DFT results

At the MACE-MPA-0 (machine-learned potential) level, RbMg4PAs2 in P4/mmm shows a shear modulus (Hill average) of 14.43 GPa, a Young's modulus (Hill average) of 36.06 GPa, an elastic constant C11 of 66.80 GPa, an elastic constant C12 of 16.49 GPa, an elastic constant C13 of 8.07 GPa and an elastic constant C33 of 32.58 GPa.
According to HSE06 hybrid DFT, BaSn2O3 in C2/c (at 1 GPa) has a longest distance from Sn to its first shell of neighbours of 2.096 Å and a change in volume of -2.354 %.
At the N12 level, FePt2Ag in P4/mmm shows a volume of 15 Å³/atom.
At the PET-OMAD-S (machine-learned potential) level, InGaAl5As7 in R3m shows a bulk modulus of 64 GPa.
At the DFT (PBEsol) level, PbLaPSe in R3m shows a lowest optical phonon at the zone centre (negative if imaginary) of 58.68 cm⁻¹.
At the r2SCAN meta-GGA level, Rb2VBr2I4 in I4/mmm shows an energy of formation of -1.4 eV/atom.
According to r2SCAN+SOC, La2MnCo3P4 in P-4m2 (same cell size and shape as La2MnIr3P4) has a net moment of 0.5 μB/atom.
At the EAM (force field) level, B19 TiAu in Pmma (-0.75% uniaxial strain along [010]) shows a volume of 18 Å³/atom. Experiment gives unstrained TiAu (Pm-3m) a volume of 17.23 Å³/atom (diffraction).
At the DFT (PBEsol) level, Li2CdSTe in P3m1 shows a volume of 22 Å³/atom.
At the HSE06 hybrid DFT level, Rb2CuAgHfTe4 in C222 (at 1 GPa) shows a lattice constant a of 6.437 Å, a lattice constant b of 14.72 Å, a lattice constant c of 6.226 Å, a density of 5.805 g/cm³, a mean distance to the nearest neighbour of 2.918 Å and a shortest distance from Te to its first shell of neighbours of 2.650 Å.
According to DFT-LDA, CoNi4 in I4/m has a net moment of 0.8 μB/atom.
At the SevenNet-l3i5 (machine-learned potential) level, Cu3ZnTe4 in P-43m shows a lowest optical phonon at the zone centre (negative if imaginary) of 38.50 cm⁻¹.
According to optB86b-vdW, Ag2IrCl6 in R-3 has a density of states within about 0.2 eV of the Fermi level of 0.962 states/eV per atom.
At the HSE06 hybrid DFT level, Fe3GeO4 in I-42m (at 6 GPa) (remark: not the ground state) shows a net moment of 1.5 μB/atom.
At the RPA@PBEsol level, CrTi2NbN4 in R3m (remark: doubtful: it includes the strain energy of another functional's geometry) shows an energy of formation of -1.2 eV/atom.
At the HSE06 hybrid DFT level, InGeTe3 in P-31m shows a theoretical band gap of 1.1 eV.
At the DFT-LDA level, body-centered cubic Ag (+2.4% uniaxial strain parallel to [001]) shows a density of states within about 0.2 eV of the Fermi level of 0.283 states/eV per atom, a mean Fermi velocity of 13.68 10⁵ m/s and a uniaxial stress, positive in tension of -1.360 GPa.
According to r2SCAN meta-GGA, Mn4NiIn5 in P4/mmm has a theoretical band gap of 0.0 eV.
At the SevenNet-l3i5 (machine-learned potential) level, HgCdSeTe in Pmn21 (remark: without LO-TO splitting) shows a top optical phonon of 165 cm-1.
At the SCAN+rVV10 level, La2InTe in Cmcm shows an energy of formation of -1.2 eV/atom.
According to r2SCAN meta-GGA, CoFeBi2O8 in Cmmm has a longest distance from Bi to its first shell of neighbours of 2.155 Å.
At the DFT-LDA level, Cu3N in Pm-3m (remark: doubtful: the gap is so narrow that the bands may be crossed or inverted) shows a theoretical smallest direct gap of 0.655 eV. As measured, Cu3N (Pm-3m) has a smallest direct gap of 2.21 eV (film, deposited in pure N2 at 3.5 Pa, Tauc plot).
According to Stillinger-Weber (force field), ordered HgSe0.5Te0.5 in I212121 has a volume of 31 Å³/atom.
According to r2SCAN meta-GGA, a sheet of Hf4ZrSe10 has a lattice constant a of 6.549 Å, a lattice constant b of 18.91 Å, a mean distance to the nearest neighbour of 2.676 Å, a height between the outermost atoms of 3.111 Å, a shortest distance from Zr to its first shell of neighbours of 2.696 Å and a longest distance from Zr to its first shell of neighbours of 2.696 Å.
At the r2SCAN+D3(BJ) level, C3HClTe3 in P21/c (at 4 GPa) shows a longest distance from H to its first shell of neighbours of 1.081 Å and a change in volume of -16.04 %.
At the DFT (PBEsol) level, HfGeO4 in I41/amd shows a density of 7.520 g/cm³, a mean distance to the nearest neighbour of 1.811 Å, a lattice constant a of 6.672 Å, a lattice constant c of 6.252 Å and a mean distance from the Hf site to its 8 nearest neighbours of 2.194 Å.
According to DFT (PBEsol), SnO2 in I4/m (+3.38% shear strain between [100] and [001]) has an energy relative to the unstrained cell of 3.113 meV/atom and a shear stress of 1.931 GPa.
According to DFT (PBEsol), AgCu2Al in P4/mmm has a bulk modulus of 138 GPa.
At the MACE-MPA-0 (machine-learned potential) level, In6N2P3As in P3m1 (remark: without LO-TO splitting) shows a top optical phonon of 498 cm-1.
According to DFT (PBEsol), La2Co2PbGe3Si2 in Iba2 has an energy of formation of -0.6 eV/atom.
According to vdW-DF-cx, Sr6ZnAl in Cmmm has a density of states within about 0.4 eV of the Fermi level of 0.909 states/eV per atom.
At the HSE06 hybrid DFT level, C8H28F10N4O2Ti2 in P21/c (at 2.5 GPa) (remark: not the ground state) shows a theoretical band gap of 2.7 eV.